Mg8Al in I4/mmm
functional: r²SCAN
elastic modulus C33: 67.01 GPa
elastic modulus C44: 30.83 GPa
isotropic Poisson ratio (VRH): 0.254
polycrystalline P-wave velocity: 6.364 km/s
transverse elastic wave velocity in the polycrystal: 3.652 km/s
elastic-constant Debye temperature TD: 432.5 K

tetragonal Ag1 Fe8 in I4/mmm
functional: MACE-MPA-0 (machine-learned potential)
lowest zone-center optical phonon frequency (negative if imaginary): 96.87 cm-1

rhombohedral C3 P1 Sc4 in R3̄m
functional: r²SCAN+SOC
electronic density of states near the Fermi level (within about 0.2 eV): 0.550 states/eV per atom

hexagonal Pb8 S1 Se7 in P6̄m2
functional: MS1
electron effective mass m*: 0.23 m_0

rhombohedral Cl6 Ga1 Sb1 in R3̄
functional: r²SCAN
volume: 24.4 Å^3/atom
experiment: Cl6 Ga1 Sb1 (P21/c): volume = 29.48 Å³/atom (diffraction)

zircon gadolinium vanadate, -2.4% strain along the [001] axis, no transverse cell relaxation
functional: MVS
net magnetization: 1.17 μB per atom

Ba2BiTaO6 in C2/m, +3% biaxial strain in the (010) plane
functional: HSE
theoretical lowest direct band-gap energy E_dir: 3.522 eV
hole effective mass (harmonic mean over directions): 0.406 m_0
mean in-plane stress σ∥ (positive = tensile): 6.449 GPa
experiment: Ba2BiTaO6 (R-3): band gap = 3.2 eV (film, 40 nm, optical absorption)

rhombohedral Ca1 Cr1 F6 in R3̄
functional: HISS
remark: doubtful: it relaxed to a cell whose proportions differ from the given one's by over 8%
maximum spin magnetic moment on a single atom: 1.726 μ_B

hexagonal Fe3 Ge1 Sn2 in P6/mmm, ↑↑↓ spin order
functional: r²SCAN+SOC
maximum spin magnetic moment on a single atom: 2.296 μ_B
largest orbital moment magnitude on any atom: 0.053 μ_B

Nb2Ru3IrCo2 in Pmm2, at 5 GPa
functional: r²SCAN
maximum distance from Ir to its first-shell neighbors: 2.747 Å
ΔV/V0: -1.679 %

orthorhombic Bi6 Ca1 Sr1 in Amm2
functional: MACE-MPA-0 (machine-learned potential)
transverse elastic wave velocity in the polycrystal: 1.050 km/s
elastic-constant Debye temperature TD: 111.2 K

monoclinic Cr2 Se2 Te2 Ti1 in Cm, under uniaxial strain of -1.5% in the [100] direction
functional: HSE
maximum spin magnetic moment on a single atom: 3.511 μ_B

monoclinic Se2 Sn1 Sr1 in Cm
functional: GLLB-SC
electron effective mass m*: 0.23 m_0

Ga1 In1 S1 Se1, 2D sheet
functional: HSE06@PBE
ionization potential: 5.87 eV

tetragonal Pd1 Pt1 Si2 in P4mm, under uniaxial strain of -1% in the [100] direction
functional: HSE03
theoretical energy gap: 0.00 eV

triclinic Pt2 S3 Te1 in P1̄, pressurized to 1 GPa
functional: GGA-PBEsol
maximum distance from Pt to its first-shell neighbors: 2.633 Å
ΔV/V0: -3.467 %